Computed values

Task: estimate the r²SCAN result for CuTi4Te8 (F-43m).
Answer: calculated E_gap 0.0 eV

Q: What does r2SCAN+D3(BJ) give for C2H2N6O4 (P2_1/c)?
A: The V/N is 11 A^3/atom.
In experiments on it, the volume is 11.47 Å³/atom (293 K, diffraction).